With PBEsol, we obtain for B substituting for N in Ti4C3N (space group R-3m) (1 in 4) an energy of substitution of 2.9 eV.
With r2SCAN, we obtain for a (110) surface slab of NaBi (thickness ≈ 14 Å, indexed as {100} in the underlying cubic cell, Cd substituted for the outermost Na) a computed band gap of 0.0 eV.
With PBEsol, we obtain for a neutral Ti vacancy in TiMoNi₄ (space group F4̄3m, No. 216) (24 atoms/cell) an average outward relaxation of the first-neighbor shell around the defect of -0.038 angstrom and a maximum host-atom displacement of 0.218 angstrom.
Calculations on a neutral Mg vacancy (site 1 of 2) in Mg₂GeSiN₄ (space group Pc, No. 7) (32 atoms/cell) with PBEsol yield an average outward relaxation of the first-neighbor shell around the defect of 0.172 angstrom and a maximum host-atom displacement of 0.253 angstrom.
With MACE-MPA-0 (machine-learned potential), we obtain for the CrCdSTe(112̄0) surface (space group P3m1, No. 156) (3.8-Å-thick slab) a specific surface energy of 0.1 J m⁻².
Calculations on Cd₄ZnS₃Se₂ (space group R3m, No. 160) with MACE-MPA-0 (machine-learned potential) yield a ΔEf of -0.6 eV/atom.
Calculations on a neutral B interstitial defect in RhPt (space group P4/mmm, No. 123) (Rh-rich limit, 32-atom supercell) with PBE yield an E_f of -0.3 eV.
Calculations on a neutral O vacancy (3-fold site) in TiO₂ (titanium dioxide) (space group Pnma, No. 62) (O-rich limit, 24-atom supercell) with r2SCAN (remark: doubtful: it includes the strain energy of another functional's geometry) yield an E_f of 5.6 eV.
With PBE, we obtain for Ta₂NbV₃N₆ (space group P6̄, No. 174) (remark: doubtful: it includes the strain energy of another functional's geometry) a ΔEf of -1.1 eV/atom.
Calculations on Mo substituting for Ta (site 2 of 2) in LaYTa2O8 (space group C2) (1 in 8) with r2SCAN yield a total spin magnetic moment of the cell of 1 Bohr magnetons and a largest local spin magnetic moment μ_spin of 0.454 Bohr magnetons.
With PBEsol, we obtain for Mo6InAs (space group Pm-3) a unit cell dimension a of 4.983 angstrom.
With PBE+rVV10L, we obtain for a (100) film of Ni2GeSi (about 9 Å thick, with Ti for the outermost Ge) an electronic density of states near the Fermi level (within about 0.2 eV) of 0.509 states/eV per atom.
Calculations on Fe substituting for Mo (next to 6 Se) in MoSSe (space group P-6m2) (1 in 8) with vdW-DF-cx yield a total spin magnetic moment of the cell of 2 Bohr magnetons and a largest local spin magnetic moment μ_spin of 1.849 Bohr magnetons.
With r2SCAN, we obtain for MgHg₂N₂ (space group P3̄m1, No. 164) an electronic density of states near the Fermi level (within about 0.4 eV) of 0.401 states/eV per atom.
Calculations on O at the N position (next to 1 Ge and 2 Si) in GeSi₅N₈ (space group I4̄, No. 82) (1/16 substitution) with LAK (remark: doubtful: it includes the strain energy of another functional's geometry) yield an energy of substitution of 0.1 eV.
With PBEsol, we obtain for Ni2PAs (space group P-6m2) (remark: without LO-TO splitting) a maximum zone-center phonon frequency (no LO-TO splitting) of 313 cm⁻¹.
Calculations on the (11-20) surface of GaAlAsSb (space group R3m) (8.3 Å film) with PBE+D3(BJ) yield a VBM depth below vacuum of 4.9 eV.
Calculations on Ta2VC3 (space group P-3m1) with PBE yield a unit cell dimension a of 3.114 angstrom and a c lattice constant of 7.528 angstrom.
Calculations on a neutral Li interstitial defect in 3C-germanium carbide (54 atoms/cell) with PBE (remark: doubtful) yield a total spin magnetic moment of the cell of 0.239 Bohr magnetons and a largest local spin magnetic moment μ_spin of 0.001 Bohr magnetons.
Calculations on a free-standing 2D crystal of Zr₂Sn₂S₄Te₃Se with PBEsol yield a ΔEf of -0.7 eV/atom.
Calculations on Ti₂ZnSi (space group Pmmm, No. 47) with PBE (remark: doubtful) yield an average vF of 3.002 10⁵ m/s.
Calculations on the 2H-gallium antimonide(112̄0) surface (8.6-Å-thick slab) with HSE06@PBE yield a computed band gap of 1.4 eV. In the lab, GaSb (P63mc) shows a band gap of 0.84 eV (nanostructure, monochromated valence EELS onset).
With r2SCAN, we obtain for the bcc chromium(111) surface (6.5-Å-thick slab) a specific surface energy of 3.8 J m⁻². As measured, Cr (Im-3m) has a mean surface energy of 2.3 J/m² (solid-vapor, at the melting point).
Calculations on a neutral native Co interstitial in MoCoNi₃Si₇ (space group R3m, No. 160) (36 atoms/cell) with LDA yield an electronic density of states near the Fermi level (within about 0.4 eV) of 0.408 states/eV per atom.
With PBE, we obtain for the (010) surface of YPb2TaO6 (space group Amm2) (6.2 Å film) a specific surface energy of 0.5 J m⁻².
Calculations on the C54-titanium disilicide(001) surface (17.0-Å-thick slab) with r2SCAN yield an electronic density of states near the Fermi level (within about 0.2 eV) of 0.467 states/eV per atom.
With r2SCAN, we obtain for the PtNiSi₂(100) surface (space group Pmn2₁, No. 31) (14.0-Å-thick slab) a computed band gap of 0.0 eV.
Calculations on Zr2GeSiO8 (space group I-4) with PBEsol yield a unit cell dimension a of 4.808 angstrom and a c lattice constant of 10.49 angstrom.
Calculations on Bi at the Sn position (site 2 of 3) in Sn₃S₂Se₄ (space group P3m1, No. 156) (1/12 substitution) with PET-MAD-S 1.6+D3(BJ) (machine-learned potential) yield an energy of substitution of 1.1 eV.
Calculations on a neutral H interstitial in GaAl3O6 (space group R3) (40-atom cell, from the pure elements) with r2SCAN (remark: doubtful: it includes the strain energy of another functional's geometry) yield an E_f of 4.5 eV.
With LDA, we obtain for a (110) surface slab of BaTe (barium telluride) (approximately 10 Å thick) an electron affinity χ of 2.8 eV.
Calculations on K₄BrCl₃ (space group Im3̄m, No. 229) with PBE yield a bulk modulus K of 19 GPa.